Computed values

Calculations on AgZnSO4F (C2/c) (constrained to the NaZnSO4F lattice) with evGW@r2SCAN yield a theoretical smallest direct gap of 6.556 eV.
Calculations on Cd5S4Se (R3m) (at 4 gigapascals) with DFT-HSE06 yield a theoretical smallest direct gap of 1.817 eV.
Calculations on InGa2AlAs4 (I-4) with r2SCAN+rVV10 yield a theoretical smallest direct gap of 1.068 eV.
With DD-RSH-CAM, we obtain for Rb2MgSiS4 (I-42m) a theoretical smallest direct gap of 5.810 eV.
Calculations on PbZnSSe (P63mc) with DFT-HSE06 yield a theoretical smallest direct gap of 2.274 eV.
Calculations on RbCsPtF6 (P312) with DD-RSH-CAM yield a theoretical smallest direct gap of 10.02 eV.
With DFT-HSE06, we obtain for Zn3AsI3 (Pm) a theoretical smallest direct gap of 2.466 eV.
In the lab, MgGeN2 (Pna21) shows a band gap of 4.28 eV (film, optical transmittance). With HSEsol, we obtain for MgGeN2 (magnesium germanium nitride) (P3m1) a theoretical smallest direct gap of 1.402 eV.
With M06-SX, we obtain for Cd3Zn3S2Se4 (P3m1) (-1.6% uniaxial strain along [1-100]) a theoretical smallest direct gap of 1.824 eV.
Calculations on Ga7PSb6 (I-4m2) with DFT-HSE06 yield a theoretical smallest direct gap of 0.797 eV.
With DFT-HSE06, we obtain for Mg2Cd3S5 (Imm2) (biaxially strained by -1% in the (100) plane) a theoretical smallest direct gap of 2.859 eV.
With DFT-PBEsol, we obtain for MgIn2SnAs4 (I-42m) (+1% biaxial strain in the (001) plane) (remark: doubtful: the gap is so narrow that the bands may be crossed or inverted) a theoretical smallest direct gap of 0.032 eV.
With DFT-r2SCAN, we obtain for SrTeF6 (C2/m) a theoretical smallest direct gap of 4.826 eV.
Measurements on unstrained MgGeO3 (Pbca) find an optical gap of 5.68 eV (polycrystal, 295 K, diffuse reflectance). Calculations on ilmenite-type magnesium metagermanate (-2% strain applied along the [0001] axis) with mBEEF (remark: doubtful: the differences between the cells may be largely numerical noise or rounding) yield a theoretical smallest direct gap of 5.017 eV.
Measurements on unstrained SiC (3C, F-43m) find a smallest direct gap of 6.0 eV (298 K). Calculations on 4H-silicon carbide (P63mc) (applied [0001]–[1-100] shear of +3%) with DFT-HSE06 yield a theoretical smallest direct gap of 4.329 eV, a strain energy of 4.939 meV per atom and a shear component of the stress tensor of 5.122 GPa.
Calculations on RbC2N2Br (C2/m) (under biaxial strain of -2.25% in the (001) plane, other dimensions fixed) with DFT-HSE06 yield a theoretical smallest direct gap of 6.779 eV.
Calculations on TiSi2-type RuAl2 (+1.5% strain applied along the [010] axis) with HISS yield a theoretical smallest direct gap of 1.890 eV, a strain energy of 3.114 meV per atom and an axial stress under uniaxial loading (tensile positive) of 4.864 GPa.
With GW (G₀W₀@r2SCAN), we obtain for NaBiHf2O6 (Imm2) (+2% uniaxial strain along [001]) a theoretical smallest direct gap of 4.907 eV.
Calculations on Cs2Na2Mg4As3P (I4mm) (at 2 gigapascals) with HSE12s yield a theoretical smallest direct gap of 1.678 eV.
With B3PW91, we obtain for CdInAsS (R3m) (-0.75% strain applied along the [0001] axis) a theoretical smallest direct gap of 1.107 eV.
With DFT-HSE06, we obtain for Al5PSb4 (I-4) (under biaxial strain of +2.4% in the (001) plane, other dimensions fixed) a theoretical smallest direct gap of 2.005 eV.
As measured, MgTe (P63mc) has a band gap of 3.49 eV (β, wurtzite, direct). With QSGW, we obtain for wurtzite magnesium telluride (P63mc) a theoretical smallest direct gap of 4.430 eV.
Calculations on Sr4S3Se (Pm-3m) with DFT-HSE06 yield a theoretical smallest direct gap of 3.362 eV.
Calculations on Mg2PbSnSe4 (P2/m) with DFT-HSE06 yield a theoretical smallest direct gap of 0.997 eV and a directionally averaged hole effective mass (harmonic mean) of 0.263 mₑ.